{"formula": "ZnO", "case": "(10-10) thin film, thickness of about 14 Å, with substitution of the outermost Zn by Cd", "xc": "r2SCAN", "electron affinity [eV]": 4.3}
{"formula": "MgZnO2", "case": "(11-20) thin film, approximately 8 Å thick, {110} in cubic notation, with nickel replacing the outermost magnesium", "xc": "PBEsol", "largest spin moment on one atom [μB]": 1.444}
{"formula": "α-quartz SiO2", "sg": "P3121", "experiment": "a = 4.913, c = 5.405 Å (quartz, 298 K)", "xc": "PBEsol", "lattice constant a [Å]": 4.958, "lattice constant c [Å]": 5.453}
{"formula": "BaPbSr2Sn4O12", "sg": "P4/mmm", "xc": "PBEsol", "density [g/cm³]": 7.230, "mean distance to the nearest neighbour [Å]": 2.205, "lattice constant a [Å]": 5.776, "lattice constant c [Å]": 8.170, "mean distance from Ba to its 12 nearest neighbours [Å]": 2.914, "mean distance from Pb to its 12 nearest neighbours [Å]": 2.909}
{"formula": "GaAlN2", "sg": "P3m1", "case": "(11-20) slab, 9.5 Å thick film", "xc": "LAK", "remark": "doubtful: it includes the strain energy of another functional's geometry", "surface energy [J/m²]": 2.1}
{"formula": "SnGe5Si2", "sg": "P3m1", "case": "Va_Sn[0] center, 32-atom supercell", "xc": "PBE", "density of states within about 0.4 eV of the Fermi level [states/eV per atom]": 0.241}
{"formula": "ScTlS2", "sg": "P63/mmc", "case": "Hg_Tl center, 1 of 8 replaced", "experiment": "undoped ScTlS2 (P63/mmc): band gap = 1.51 eV (optical)", "xc": "PBEsol", "calculated widest gap near the Fermi level [eV]": 0.597, "calculated gap between filled and empty levels [eV]": 0.000}
{"formula": "InGa2P2As", "case": "(100) thin film, ~8 Å thick, indexed on the ordered crystal's axes", "xc": "HSE06@PBE", "calculated band gap [eV]": 1.9}
{"formula": "L21 VCo2Sn", "experiment": "saturation moment per atom = 0.302 μB (L2_1 Heusler)", "xc": "PBEsol", "net moment [μB per atom]": 0.7}
{"formula": "NiNbO4", "sg": "P2/c", "xc": "HSE06", "calculated band gap [eV]": 1.6}
{"formula": "SnSi2Ge3", "sg": "Pmn21", "xc": "SCAN", "calculated band gap [eV]": 0.5}
{"formula": "SnPbGe2", "sg": "R3m", "xc": "PBE+D3(BJ)", "remark": "doubtful: it includes the strain energy of another functional's geometry", "energy of formation [eV per atom]": 0.2}
{"formula": "KLiSnN2", "sg": "P-4m2", "xc": "PET-OMat-S (machine-learned potential)", "bulk modulus [GPa]": 52}
{"formula": "BaSi", "sg": "Cmcm", "xc": "PBEsol", "density of states at the Fermi level [states/eV per atom]": 0.368}
{"formula": "In2GaAlN4", "sg": "Pm", "xc": "GFN1-xTB (tight binding)", "energy of mixing from Ga3AlN4 and In3AlN4 in the Pm structure [meV/atom]": -60.08}
{"formula": "Hf3TiSi2C6", "sg": "P31m", "case": "B_Si center, 1 of 6 replaced", "xc": "LDA", "lattice constant a [Å]": 6.204, "lattice constant c [Å]": 4.585, "mean distance from the doped site to its 4 nearest neighbours [Å]": 2.033, "change in volume per atom [%]": 0.174}